DFT results

CuNi2Co3 (P4/mmm) by MACE-MPA-0 (machine-learned potential) (remark: without LO-TO splitting) → highest Γ-point phonon frequency 252 cm⁻¹
InAl2 (R-3m) by DFT (PBEsol) (remark: without LO-TO splitting) → highest Γ-point phonon frequency 242 cm⁻¹
TlTaF6 (Fm-3m) by DFT (PBEsol) (remark: without LO-TO splitting) → highest Γ-point phonon frequency 682 cm⁻¹
Rh5Cd (P4/mmm), ε = +2.4% along [110], all other strain components zero by PET-OMAD-S (machine-learned potential) (remark: without LO-TO splitting) → highest Γ-point phonon frequency 226 cm⁻¹
Be2STe (I-42d), +3.6% (001) biaxial strain, out-of-plane dimension fixed by DFT (r2SCAN) (remark: without LO-TO splitting) → highest Γ-point phonon frequency 543 cm⁻¹
AuAlS2 (I4/mcm) by AM05 (remark: without LO-TO splitting) → highest Γ-point phonon frequency 495 cm⁻¹
RbBrF2 (P63/mmc), (0001) in-plane biaxial strain of +2% by DFT (r2SCAN) (remark: without LO-TO splitting) → highest Γ-point phonon frequency 502 cm⁻¹
Ca3LaFe4C4 (I4mm) by MACE-MPA-0 (machine-learned potential) (remark: without LO-TO splitting) → highest Γ-point phonon frequency 509 cm⁻¹
Pb2Sn2Se2STe (Cm), +3% (001) biaxial strain, out-of-plane dimension fixed by PET-OMat-S (machine-learned potential) (remark: without LO-TO splitting) → highest Γ-point phonon frequency 162 cm⁻¹
RbIO3 (Pmn21), in the unit cell of CsIO3 by PBE0-1/3+SOC (remark: without LO-TO splitting) → highest Γ-point phonon frequency 849 cm⁻¹
AlIn3S2Se4 (Cm) by DFT (PBEsol) (remark: without LO-TO splitting) → highest Γ-point phonon frequency 468 cm⁻¹
TaNbCo4Al6 (I4/mmm), (100) in-plane biaxial strain of -1% by PET-OMAD-S (machine-learned potential) (remark: without LO-TO splitting) → highest Γ-point phonon frequency 399 cm⁻¹
CsRb3TeHI (Imm2) by DFT (r2SCAN) (remark: without LO-TO splitting) → highest Γ-point phonon frequency 712 cm⁻¹
InTaO4 (Pnc2) by DFT (r2SCAN) (remark: without LO-TO splitting) → highest Γ-point phonon frequency 850 cm⁻¹; vs experiment: InTaO4 (P2/c): highest zone-centre phonon 829 cm⁻¹ (powder, Raman scattering)
CsCdSbCl6 (P312) by DFT (r2SCAN) (remark: without LO-TO splitting) → highest Γ-point phonon frequency 248 cm⁻¹
MgCoGe (P4/nmm), +1.5% (001) biaxial strain, out-of-plane dimension fixed by PET-OMAD-S (machine-learned potential) (remark: without LO-TO splitting) → highest Γ-point phonon frequency 280 cm⁻¹